DFT results

DFT (r2SCAN) predicts that CaCu2Ge2 in I4/mmm has a ħΩ_p of 6.0 eV, a root-mean-square Fermi velocity of 0.90 ×10⁶ m/s, a spin-summed Fermi-level DOS of 0.29 per eV per atom, a λ_ep of 0.31, a λ_tr of 0.31 and a phonon energy ħω where cumulative λ_tr(ω) reaches λ_tr/2 of 16 meV.
PBEsol + spin-orbit coupling predicts that calcium gold germanide (Ca2Au6Ge3) in P-62m, no. 189 has a ħΩ_p of 3.4 eV, a root-mean-square Fermi velocity of 0.51 ×10⁶ m/s, a spin-summed Fermi-level DOS of 0.35 per eV per atom, a λ_ep of 0.67, a λ_tr of 0.66 and a phonon energy ħω where cumulative λ_tr(ω) reaches λ_tr/2 of 5.7 meV.
DFT (r2SCAN) predicts that intermetallic YNi2Al3 in P6/mmm, no. 191 has a ħΩ_p of 4.0 eV, a root-mean-square Fermi velocity of 0.50 ×10⁶ m/s, a spin-summed Fermi-level DOS of 0.39 per eV per atom, a λ_ep of 0.23, a λ_tr of 0.23 and a phonon energy ħω where cumulative λ_tr(ω) reaches λ_tr/2 of 21 meV.
PBEsol + spin-orbit coupling gives lanthanum iridium arsenide (LaIrAs) in I4_1md, no. 109 a ħΩ_p of 2.9 eV, a root-mean-square Fermi velocity of 0.34 ×10⁶ m/s, a spin-summed Fermi-level DOS of 0.57 per eV per atom, a λ_ep of 0.84, a λ_tr of 0.93 and a phonon energy ħω where cumulative λ_tr(ω) reaches λ_tr/2 of 8.8 meV. In the lab, it shows an electron–phonon coupling constant of 0.58 (by McMillan's formula, review quoting the group's 2014 measurements).
PBEsol + spin-orbit coupling predicts that D019 Ir3Mo has a ħΩ_p of 5.1 eV, a root-mean-square Fermi velocity of 0.49 ×10⁶ m/s, a spin-summed Fermi-level DOS of 0.58 per eV per atom, a λ_ep of 0.37, a λ_tr of 0.38 and a phonon energy ħω where cumulative λ_tr(ω) reaches λ_tr/2 of 19 meV.
PBEsol + spin-orbit coupling predicts that half-Heusler ZnNiSb has a ħΩ_p of 6.6 eV, a root-mean-square Fermi velocity of 0.86 ×10⁶ m/s, a spin-summed Fermi-level DOS of 0.37 per eV per atom, a λ_ep of 0.31, a λ_tr of 0.30 and a phonon energy ħω where cumulative λ_tr(ω) reaches λ_tr/2 of 16 meV.
PBEsol + spin-orbit coupling predicts that calcium iridium silicide (CaIrSi3) in I4mm, no. 107 has an a-axis plasma energy of 4.1 eV and a c-axis plasma frequency of 4.7 eV.
PBEsol + spin-orbit coupling predicts that intermetallic La3Pt2CuIn3 in P-62m, no. 189 has a ħΩ_p of 3.3 eV, a root-mean-square Fermi velocity of 0.42 ×10⁶ m/s, a logarithmic moment ω_ln of the Eliashberg function of 10 meV, a ħω̄_2 of 12 meV, a λ⟨(ħω)²⟩ of 52 meV² and a median phonon energy weighted by α²F(ω)/ω of 10 meV.
DFT (r2SCAN) predicts that intermetallic Y3Ni2Ga7 in Cmmm, no. 65 has a ħΩ_p of 4.3 eV, a root-mean-square Fermi velocity of 0.53 ×10⁶ m/s, a logarithmic moment ω_ln of the Eliashberg function of 13 meV, a ħω̄_2 of 16 meV, a λ⟨(ħω)²⟩ of 120 meV² and a median phonon energy weighted by α²F(ω)/ω of 12 meV.
PBEsol + spin-orbit coupling predicts that tungsten cobalt boride (W2CoB2) in Immm, no. 71 has a ħΩ_p of 4.1 eV, a root-mean-square Fermi velocity of 0.35 ×10⁶ m/s, a spin-summed Fermi-level DOS of 0.52 per eV per atom, a λ_ep of 0.31, a λ_tr of 0.35 and a phonon energy ħω where cumulative λ_tr(ω) reaches λ_tr/2 of 23 meV.
PBEsol + spin-orbit coupling gives intermetallic Hf2RhAu3 in P4mm, no. 99 an a-axis plasma energy of 3.8 eV and a c-axis plasma frequency of 1.7 eV.
DFT (r2SCAN) predicts that yttrium ruthenium silicide (YRu2Si2) in I4/mmm, no. 139 has a ħΩ_p of 4.7 eV, a root-mean-square Fermi velocity of 0.58 ×10⁶ m/s, a spin-summed Fermi-level DOS of 0.41 per eV per atom, a λ_ep of 0.29, a λ_tr of 0.30 and a phonon energy ħω where cumulative λ_tr(ω) reaches λ_tr/2 of 17 meV.